SnBiSbS4 [#160]; rev-vdW-DF2; atomic volume 24.6 Å³ per atom
La4As3 [#220]; GGA-PBEsol; atomic volume 26.8 Å³ per atom
SnSiGe2 [#166], +1.5% isotropic strain within the (0001) plane; GGA-PBE; atomic volume 26.4 Å³ per atom
B12PbSn [#123], external pressure of 6 GPa; MACE-MPA-0 (machine-learned potential); atomic volume 10.1 Å³ per atom
NbW2Ta [#10], -2.4% isotropic strain within the (001) plane; r²SCAN; atomic volume 16.5 Å³ per atom
iron(II) pyroborate [#2]; PBE+U; atomic volume 10.5 Å³ per atom
rock-salt AgCl [Fm-3m], at 2 GPa; r²SCAN+D3(BJ); atomic volume 20.2 Å³ per atom [experiment: AgCl (Fm-3m) at ambient pressure: volume 21.33 Å³/atom (diffraction)]
zinc silicon nitride [#160]; MACE-MPA-0+D3(BJ) (machine-learned potential); atomic volume 10.6 Å³ per atom
W7Cr [#12]; r²SCAN; atomic volume 15.2 Å³ per atom
SiGe [Cm]; GGA-PBE; atomic volume 22.0 Å³ per atom
rhombohedral double perovskite Ba2BiTaO6, uniaxial [0001] strain of +1%; PET-OMat-S (machine-learned potential); atomic volume 16.3 Å³ per atom
BaPbTi2O6 [#225]; GGA-PBE; atomic volume 12.8 Å³ per atom
berlinite (aluminium orthophosphate), +0.8% isotropic strain within the (0001) plane; CHGNet 0.3.0+D3(BJ) (machine-learned potential); atomic volume 13.0 Å³ per atom [experiment: unstrained AlPO4 (P3121): volume 12.89 Å³/atom (diffraction)]
TaSnS4 [#65]; MACE-MPA-0 (machine-learned potential); atomic volume 22.8 Å³ per atom
CaLiAs [#189]; GGA-PBE; atomic volume 21.1 Å³ per atom
AgCu2Al [#44], uniaxial [001] strain of -0.8%; PET-MAD-S 1.6 (machine-learned potential); atomic volume 13.6 Å³ per atom
K2PdO2 [#71]; GGA-PBEsol; atomic volume 16.9 Å³ per atom
K2AgSbF6 [Fm-3m]; PET-OMat-S (machine-learned potential); atomic volume 19.6 Å³ per atom
YAlO3 [Pnma], +2% uniaxial strain along [001]; PET-OMat-S (machine-learned potential); atomic volume 10.5 Å³ per atom [experiment: unstrained YAlO3 (P63/mmc): volume 12.34 Å³/atom (diffraction)]
HfMo2SnS8 [C2/m]; PET-OMAD-S (machine-learned potential); atomic volume 20.4 Å³ per atom
zinc gallium sulfide [#40]; GGA-PBEsol; atomic volume 20.7 Å³ per atom
rock-salt rubidium iodide [#225]; r²SCAN; atomic volume 50.7 Å³ per atom [experiment: volume 49.21 Å³/atom (diffraction)]
NiSi2 [Fm-3m], at 8 GPa; GGA-PBE; atomic volume 12.8 Å³ per atom [experiment: NiSi2 (Fm-3m) at ambient pressure: volume 13.17 Å³/atom (diffraction)]
VGeSi [#43], uniaxial [100] strain of -0.75%; GGA-PBEsol; atomic volume 13.4 Å³ per atom
Zr2InC MAX phase, uniaxial [0001] strain of -1%; GGA-PBEsol; atomic volume 17.8 Å³ per atom
anhydrous lithium hydroxide [#129], -2% isotropic strain within the (001) plane; r²SCAN+D3(BJ); atomic volume 8.0 Å³ per atom [experiment: unstrained LiOH (P4/nmm): volume 9.08 Å³/atom (diffraction)]
cubic rubidium germanium triiodide; GGA-PBE; atomic volume 42.9 Å³ per atom [experiment: volume 43.07 Å³/atom (diffraction)]
SiGe3 [C2/m]; LDA; atomic volume 21.8 Å³ per atom
GeSi3O8 [#65], -0.8% isotropic strain within the (001) plane; LDA; atomic volume 8.0 Å³ per atom
Cd2BeS2Se [#156]; PET-OMAD-S (machine-learned potential); atomic volume 22.1 Å³ per atom
SrSi2 [P4332]; PET-MAD-S 1.6 (machine-learned potential); atomic volume 23.2 Å³ per atom [experiment: volume 23.26 Å³/atom (diffraction)]
InAlN2 [Cm], +1.5% uniaxial strain along [100]; MACE-MPA-0+D3(BJ) (machine-learned potential); atomic volume 12.9 Å³ per atom